Calculations on Pr$_{3}$Pt$_{8}$Ga$_{3}$ (space group C2/m) with linear response in r2SCAN yield a λ$_{ep}$ (r2SCAN) of 0.38. With linear response in r2SCAN, we obtain for Sc$_{5}$S$_{6}$ (space group C2/m) a λ of 0.38. Calculations on wurtzite-derived Zn$_{2}$PN$_{3}$ with the Wannier-Mott model (on r2SCAN's masses and permittivity) (remark: by the Wannier-Mott model) yield a calculated excitonic binding energy entering the optical bandgap of 0.14 eV. Calculations on AlVO3 (space group R-3) with r2SCAN+U, with HSE06's ε∞ yield a static dielectric constant ε$_{0}$ of 15.9. With DFT-r2SCAN, we obtain for 6H-Ba$_{3}$InRu$_{2}$O$_{9}$ a heat of formation of -2.16 eV atom⁻¹. Calculations on Pd$_{4}$Au$_{5}$(301) (space group I4/mmm) with DFT-r2SCAN yield a work function Φ of 5.31 eV. Calculations on KNb3O8 (space group P21/c) (temperature: 300) with DFT-HSE06 yield a lattice thermal cond. κ$_{latt}$ ∥ c (T = 300 K, HSE06, Boltzmann eq.) of 1.40 W m⁻¹ K⁻¹. With DFT-r2SCAN, we obtain for ThNiSn (space group F$\bar{4}$3m) a volume per atom of 23.5 Å³ per atom. In the lab, ThNiSn (F-43m) shows a volume of 23.35 Å³/atom (diffraction). Calculations on CsPrCdTe$_{3}$ (space group Cmcm) with DFT-HSE06 (remark: 4f levels left out) yield a calculated smallest valence-to-conduction band separation at the same k-point of 2.22 eV. With r2SCANh, we obtain for spinel MgRh$_{2}$O$_{4}$ a net magnetic moment μ of 0.00 μB/atom. With DFT-r2SCAN, we obtain for Ba$_{2}$ZnAs$_{2}$ (space group Ibam) a heat of formation of -1.17 eV atom⁻¹. With linear response in r2SCAN, we obtain for Sc$_{4}$Se$_{3}$S (space group Cmmm) a λ of 0.56. Calculations on Zr$_{2}$TaC$_{3}$ (space group C2/m) with linear response in r2SCAN yield a λ of 0.49. With DFT-r2SCAN, we obtain for In$_{5}$Se$_{8}$ (space group P$\bar{4}$2m) a volume per atom of 30.8 Å³ per atom. Calculations on HfVO$_{4}$ (space group P2/c) with r2SCAN+U with independent particles and r2SCAN+U's gap, at long wavelengths yield an IPA birefringence Δn(0) in the static limit of 0.164 and an index of refraction n(λ → ∞) at the independent-particle level of 2.45. With r2SCAN+rVV10, we obtain for anti-Ruddlesden–Popper Ca$_{4}$Bi$_{2}$O a volume per atom of 26.1 Å³ per atom.